Computed values

1. (010) Au7Ag5 surface in C2/m, 13.0 Å film: PBEsol calculated bandgap energy 0.0 eV
2. titanium(IV) oxide, (001)-oriented film, about 7 Å thick: PBEsol calculated E_g^dir 1.630 eV
3. Ti2SbS in R3m: HSE12 density of electronic states g(E) within roughly 0.4 eV on either side of the Fermi level 0.447 states/eV per atom
4. TiRuRhIn in F-43m, neutral In_{Ti} center, 32-atom cell: HSE06 density of electronic states g(E) within roughly 0.4 eV on either side of the Fermi level 0.133 states/eV per atom
5. TaCo2Al5 in I4/mmm, neutral Co vacancy, 40-atom cell: r²SCAN mean outward relaxation of the nearest neighbours around the defect -0.014 angstrom, maximum host-atom displacement Δr_max 0.084 angstrom
6. TiAg2 in P6/mmm: OFR2 calculated bandgap energy 0.0 eV
7. ordered In0.6Al0.2Ga0.2Sb0.2As0.8 in Cm: PBEsol ΔH_mix relative to In3Ga2SbAs4 (Cm) and In3Al2SbAs4 (Cm) -2.624 meV per atom
8. Zr4InGe in P4/mcc: MACE-MPA-0 (machine-learned potential) E_form -0.4 eV atom⁻¹
9. L12 TaRh3 in Pm-3m: PBEsol density of electronic states g(E) within roughly 0.4 eV on either side of the Fermi level 0.601 states/eV per atom
10. Pt7Ag5 in Pmm2, Zn_{Pt} center (site 1 of 5), 1 in 21: HSE06 density of electronic states g(E) within roughly 0.4 eV on either side of the Fermi level 0.444 states/eV per atom
11. Cu6As2PS7 in Pm, far pair: HSE06 (remark: doubtful: it includes the strain energy of another functional's geometry) energy change ΔE on forming the pair from isolated defects -0.263 eV
12. Sr2ScCuO6 in Fm-3m: PBEsol Poisson's ratio (Hill) 0.298, longitudinal acoustic velocity (polycrystalline average) 6.609 km/s, speed of sound (shear waves, polycrystal) 3.543 km/s, Debye temperature Θ_D from the average sound velocity 515.3 K
13. FeNiTe in P-3m1, sheet, 2 layers: HSE06+D3(BJ) (remark: doubtful) workfunction 4.6 eV
14. alpha-TeO2 in P41212, (100) surface, 9.7 Å film: mBEEF ionization potential 6.2 eV
15. ordered OsAl0.5In0.5O4 in P-1: MACE-MPA-0 (machine-learned potential) E_form -1.6 eV atom⁻¹
16. (001) NbMoSi surface in Pnma, 4.0 Å film: SCAN+rVV10 calculated bandgap energy 0.0 eV
17. (11-20) Sc4Ru2PdGa surface in R-3m, 4.5 Å film: PBEsol γ_surf 1.5 J m-2
18. CuAlSeTe in Cc: MACE-MPA-0+D3(BJ) (machine-learned potential) arithmetic mean of the Voigt and Reuss shear moduli 24.21 GPa, VRH Young's modulus 64.40 GPa, Poisson's ratio (Hill) 0.330, longitudinal acoustic velocity (polycrystalline average) 4.316 km/s, speed of sound (shear waves, polycrystal) 2.175 km/s, Debye temperature Θ_D from the average sound velocity 251.4 K
19. osbornite (titanium(III) nitride), Lu_{Ti} center, 1 in 16: HSE06 density of electronic states g(E) within roughly 0.4 eV on either side of the Fermi level 0.272 states/eV per atom
20. barium nickel trioxide in P63mc, Hf_{Ba} center, 1 in 6: PBEsol+DMFT largest persistent d-electron local moment in the paramagnet 0.738 μ_B, maximum short-time (τ = 0) d-shell moment 1.284 μ_B
21. ScPtGa in Pnma: HSE06 density of electronic states g(E) within roughly 0.4 eV on either side of the Fermi level 0.351 states/eV per atom
22. (10-10) TiFeP surface in P-62m, 15.3 Å film: PBEsol average nearest-neighbor distance 2.339 angstrom, film thickness (nucleus to nucleus) 14.26 angstrom, separation of the closest pair of atoms 2.236 angstrom
23. RbZn2BO3Br2 in R32, Cl_{Br} center, 1 in 8: DD-RSH-CAM calculated widest gap in the density of states around E_F 7.645 eV, calculated gap between the highest occupied and lowest unoccupied levels 7.645 eV; vs measured: undoped RbZn2BO3Br2 (R32): optical gap = 5.79 eV (UV absorption edge)
24. ScCu3Ag2 in R3m: r²SCAN density of electronic states g(E) within roughly 0.4 eV on either side of the Fermi level 0.522 states/eV per atom